Simulation summary

With GGA-PBE, we obtain for NbMoIrAg (Pmm2) a density of states N(E) averaged over approximately EF ± 0.2 eV of 0.763 states/eV per atom.
Calculations on Ag₂Nb₂O₃Se₃ (R3) with GGA-PBE yield a crystal density of 6.234 g cm⁻³, an average nearest-neighbor distance ⟨dNN⟩ of 2.250 angstrom, a lattice constant a of 6.260 angstrom, a unit-cell edge length c of 16.16 angstrom and an average Ag-site bond length (first coordination sphere) of 2.858 angstrom.
In the lab, Li3As (P63/mmc) shows a refractive index of 2.28 (at 589 nm). Calculations on Li₃As (P6₃/mmc) with GGA-PBE yield a lowest optical-branch frequency at the BZ center (negative for an imaginary mode) of 80.16 cm^-1, an average electronic part of the relative permittivity of 7.554 and a direction-averaged n(0) of 2.748.
Calculations on Pd₂Au₃Cd₂Si₃ (P2/m) with GGA-PBEsol yield an enthalpy of formation of -0.2 eV atom⁻¹.
Calculations on ZrTiN₂ (R3̄m) (-1.2% biaxial strain in the (0001) plane) with GGA-PBE yield a theoretical band-gap energy of 0.0 eV.
Calculations on Ga₂AlP₃ (I4̄m2) (+1% biaxial strain in the (110) plane) with PET-MAD-S 1.6 (machine-learned potential) yield a volume of 21 Å³/atom.
Calculations on Ta₂VC₃ (C2/c) with PET-OMat-S (machine-learned potential) yield a volume of 11 Å³/atom.
Calculations on a sheet of NbMoTe4 (+0.5% biaxial strain in its plane) with r²SCAN yield a density of states N(E) averaged over approximately EF ± 0.2 eV of 0.331 states/eV per atom.
When unstrained SiO2 (P3121) is measured, the volume is 12.62 Å³/atom (diffraction). With non-SCC DFTB (tight binding), we obtain for SiO₂ (C2) (+1.5% biaxial strain in the (001) plane) a volume of 17 Å³/atom.
Calculations on YRe₂SiC (Cmcm) (+0.75% uniaxial strain along [100]) with GGA-PBEsol yield a lattice constant a of 3.943 angstrom, a b-axis length of 10.77 angstrom, a unit-cell edge length c of 7.212 angstrom, a crystal density of 10.88 g cm⁻³, an average nearest-neighbor distance ⟨dNN⟩ of 2.191 angstrom and a minimum distance from C to its nearest neighbors of 1.930 angstrom.
Experiment gives FePt (P4/mmm) a volume of 13.70 Å³/atom (diffraction). Calculations on L10 FePt (P4/mmm) with GGA-PBE yield a volume of 14 Å³/atom.
With GGA-PBEsol, we obtain for Eu2PtAu (Fm-3m) (-1.2% biaxial strain in the (001) plane) a net magnetic moment μ of 3.5 μ_B/atom.
Calculations on TiMo₃Se₃Te₅ (P3m1) (+1.5% biaxial strain in the (0001) plane) with optB88-vdW yield a theoretical band-gap energy of 0.0 eV.
When C (Fd-3m) is measured, the smallest direct gap is 7.35 eV (diamond). Calculations on C (Fd-3m) with PBE+D3 yield a theoretical direct band gap of 5.606 eV.
With rev-vdW-DF2, we obtain for WMo₃S₈ (P6̄m2) a theoretical direct band gap of 1.534 eV.
Calculations on CsSe₂O₆ (Fd3̄m) with MACE-MPA-0 (machine-learned potential) yield an elastic stiffness constant C44 of 64.37 GPa, a νH of 0.226, an isotropic aggregate VP of 6.050 km s⁻¹, a shear sound speed (polycrystalline) of 3.600 km s⁻¹ and a Debye temperature from elastic constants of 493.6 K.
With PBE+U, we obtain for EuDyCuS₃ (Pnma) an enthalpy of formation of -1.9 eV atom⁻¹.
With GGA-PBE, we obtain for MgV₂O₆ (C2/m) a hole effective mass (harmonic mean over directions) of 3.744 m₀.
Calculations on MgPb₂TeO₆ (I4/mmm) with HSE06@PBE yield a theoretical band-gap energy of 3.6 eV.
Calculations on Rb₄ZrSe₄ (P4̄3m) (-2% biaxial strain in the (110) plane) with GGA-PBEsol yield a ΔE vs. the undeformed cell of 2.669 meV/atom and a half-trace of the in-plane stress tensor (compression negative) of -0.574 GPa.
With PET-OMat-S (machine-learned potential), we obtain for BaGa₂B₂ (I4/mmm) a Hill-averaged shear modulus GH of 40.74 GPa, a Young's modulus (Voigt–Reuss–Hill average) of 100.2 GPa, an elastic stiffness constant C11 of 139.3 GPa, an elastic stiffness constant C12 of 37.95 GPa, an elastic stiffness constant C13 of 41.92 GPa and an elastic stiffness constant C33 of 66.86 GPa.
With LDA, we obtain for B2 AuZn (Pm3̄m) a density of states N(E) averaged over approximately EF ± 0.2 eV of 0.228 states/eV per atom and an average electron speed at the Fermi level of 15.37 10⁵ m/s.
Calculations on CdInGaTe4 (P222) with PBEsol+D3(BJ) yield a lowest optical-branch frequency at the BZ center (negative for an imaginary mode) of 40.96 cm^-1.
With r²SCAN, we obtain for ZrGeSiO₆ (P2) an enthalpy of formation of -2.7 eV atom⁻¹.
With MACE-MPA-0 (machine-learned potential), we obtain for Ag₃Cu₃Al₂ (R3̄m) (remark: without LO-TO splitting) a top zone-centre optical mode of 234 cm^-1.
With TASK, we obtain for kesterite-type Cu₂ZnSnS₄ a theoretical direct band gap of 0.875 eV.
As measured, unstrained MnSi (P213) has a density of 5.826 g/cm³ (X-ray). Calculations on B20 MnSi (P2₁3) (-0.5% biaxial strain in the (001) plane) with GGA-PBE yield a crystal density of 5.980 g cm⁻³, an average nearest-neighbor distance ⟨dNN⟩ of 2.283 angstrom, a minimum distance from Mn to its nearest neighbors of 2.283 angstrom, a distance from Mn to its farthest first-shell neighbor of 2.780 angstrom and an out-of-plane strain ε⊥ for the (001) orientation of 0.298 %.
With GGA-PBE, we obtain for TiW₄ (C2/m) a volume of 16 Å³/atom.
With RPBE, we obtain for Li₂AgAl (Fm3̄m) a density of states N(E) averaged over approximately EF ± 0.2 eV of 0.322 states/eV per atom, an average electron speed at the Fermi level of 10.20 10⁵ m/s, a Hill-averaged shear modulus GH of 20.05 GPa, a Young's modulus (Voigt–Reuss–Hill average) of 51.82 GPa, an elastic stiffness constant C11 of 47.57 GPa and an elastic stiffness constant C12 of 38.59 GPa.
In the lab, Fe (Im-3m) shows a C12 of 141 GPa (α, single crystal), a C44 of 112 GPa (α, single crystal, 293 K, ultrasonic), an ordered moment of 2.2 μB (for Fe, polarized neutron diffraction), a Poisson's ratio of 0.28 (α, 293 K), a longitudinal speed of sound of 5912 m/s, or 5.912 km/s (bcc, polycrystal) and a transverse speed of sound of 3200 m/s. With GGA-PBEsol, we obtain for bcc Fe (Im-3m) an elastic stiffness constant C12 of 178.9 GPa, an elastic stiffness constant C44 of 128.0 GPa, a largest local magnetic moment (spin contribution) of 2.070 μB, a νH of 0.304, an isotropic aggregate VP of 6.522 km s⁻¹ and a shear sound speed (polycrystalline) of 3.459 km s⁻¹.
Calculations on alpha′-CoFe with GGA-PBE yield a Debye temperature from elastic constants of 494.4 K.
With HSE06@PBE, we obtain for PbZrO₃ (Amm2) (+1.6% biaxial strain in the (001) plane, other dimensions held) a theoretical band-gap energy of 3.7 eV.